DFT (PBEsol) predicts that In5SbP2S3 (Pmm2) has an energy of mixing from In5Sb3S3 and In5P3S3 in the Pmm2 structure of 12.74 meV/atom.
HSE06 hybrid DFT predicts that ordered InAs0.5Sb0.5 (I-42d) has a calculated smallest direct gap of 0.246 eV. Experiment gives InAs0.5Sb0.5 (alloy, zinc blende, F-43m) a band gap of 0.11 eV (film, 5 K, magneto-infrared transmission).
HSE06 hybrid DFT gives a (010) slab of TiTaO4 (P2/c) (16.9 Å thin film) (remark: doubtful: it includes the strain energy of another functional's geometry) a surface energy of 1.3 J/m2.
PBEsol+DMFT predicts that Sn substituting for Fe in ε-FeSi (P213) (6.25% Sn) has a largest lasting moment of a d shell in the paramagnet of 0.357 μB and a largest instantaneous moment of a d shell of 1.638 μB.
PBEsol+DMFT predicts that Rh4Ni3Sn (I4/mmm) has a largest lasting moment of a d shell in the paramagnet of 0.252 μB, a largest instantaneous moment of a d shell of 1.229 μB and a mass enhancement of the quasiparticles of 1.488.
r2SCAN meta-GGA gives Sc4AsTe3 (I4/mmm) a lattice constant a of 5.770 Å and a lattice constant c of 11.72 Å.
r2SCAN meta-GGA gives Bi_Sc (6-fold site) in Sc7CBr12 (R3) (doped with 14.3% bismuth) a lattice constant a of 13.95 Å, a lattice constant c of 9.961 Å, a mean distance from the doped site to its 6 nearest neighbours of 3.112 Å and a change in volume per atom of 9.364 %.
HSE12s+SOC predicts that a (10-11) slab of HfZr2 (P6/mmm) (10.0 Å thin film) has a calculated band gap of 0.0 eV. When bulk HfZr2 (phase not stated) is measured, the band gap is 0 eV (a metal, no gap).
HSE06 hybrid DFT predicts that Au_Zn (q = 0) in Mg2Sc2Au2AgZn (P-4m2) (32-atom simulation cell) has a density of states within about 0.4 eV of the Fermi level of 0.434 states/eV per atom.
DD-r2SCANH gives Ac2NOCl (P3m1) a calculated widest gap near the Fermi level of 3.512 eV and a calculated gap between filled and empty levels of 3.512 eV.
DFT (PBEsol) predicts that a (110)-oriented film of WIr (thickness ≈ 8 Å, Al substituted for the outermost Ir) has a mean distance to the nearest neighbour of 2.610 Å, a height between the outermost atoms of 6.956 Å and a distance from a replaced site to the nearest atom of the rest of the film of 2.675 Å.
r2SCAN meta-GGA gives H_O (next to 1 Cu) in dicalcium cuprate (Ca2CuO3) (Immm) (doped with 3.7% hydrogen) a density of states within about 0.4 eV of the Fermi level of 0.144 states/eV per atom.
r2SCAN meta-GGA predicts that a neutral Cr vacancy (site 2 of 3) in NbCrCo (Amm2) (36-atom cell) has a density of states within about 0.4 eV of the Fermi level of 1.170 states/eV per atom.
vdW-DF-cx predicts that Sb_Se (site 1 of 3) in wurtz-stannite MgCu2SiSe4 (1 in every 16 substituted) (remark: doubtful: the moment doesn't fit the electron count, so bands are partly filled on this k-mesh) has a calculated widest gap near the Fermi level of 0.699 eV and a calculated gap between filled and empty levels of 0.000 eV.
r2SCAN meta-GGA predicts that WRh3 (P63/mmc) has a density of states within about 0.4 eV of the Fermi level of 0.674 states/eV per atom.
r2SCAN+SOC predicts that a (100) slab of SrAuZnSi2 (I-4m2) (6.4 Å thin film) has a density of states within about 0.2 eV of the Fermi level of 0.386 states/eV per atom.